Computed values

| compound | symmetry | measured | method | remark | net magnetization [μB/atom] |
|---|---|---|---|---|---|
| NdFeO3 | Pnma | - | r2SCAN+rVV10 | in its own antiferromagnetic order; 4f moments left out | 0.0 |
| calcite-type FeBO3 | R-3c | - | r2SCANh | in its own antiferromagnetic order | 0.0 |
| alpha-Co | P63/mmc | saturation moment per atom 1.72 μB (from saturation magnetisation) | DFT (r2SCAN) | - | 1.8 |
| B1 CeS | - | - | LAK | in its own antiferromagnetic order | 0.0 |
| CuF | F-43m | - | rVV10 | - | 0.0 |
| C15 HfZn2 | - | - | AM05 | - | 0.2 |
| CuAs2O4 | P42/mbc | saturation moment per atom 0.15 μB (tetragonal trippkeite (schafarzikite type), 1.85 K, SQUID magnetization) | SCAN | - | 0.1 |
| orthorhombic GdAlO3 | - | - | LAK | in its own antiferromagnetic order | 0.0 |
| CeN | Fm-3m | - | rev-vdW-DF2 | - | 0.2 |
| hedenbergite (CaFeSi2O6) | - | - | AM05 | - | 0.4 |
| YbVO4 | I41/amd | - | HSE06+D3 | in its own antiferromagnetic order | 0.0 |
| Sc3CrO6 | R-3 | - | r2SCAN+rVV10 | in its own antiferromagnetic order | 0.0 |
| V2CAs | P63/mmc | - | vdW-DF-cx | - | 0.0 |
| CrCl2 | Pnnm | - | PBE0 | in its own antiferromagnetic order | 0.0 |
| zircon-type CeVO4 | - | - | r2SCAN0 | in its own antiferromagnetic order | 0.0 |
| GdIn3 | Pm-3m | - | revPBE+D3 | in its own antiferromagnetic order | 0.0 |